Calculated properties

Crystal & Space group & System & measured & Functional & Computed smallest direct gap [eV] \\
\hline
magnesium germanium nitride & R$\bar{3}$m & -2% biaxial strain in the (10-10) plane & MgGeN2 (Pna21): band gap = 4.28 eV (film, optical transmittance) & WC & 3.091 \\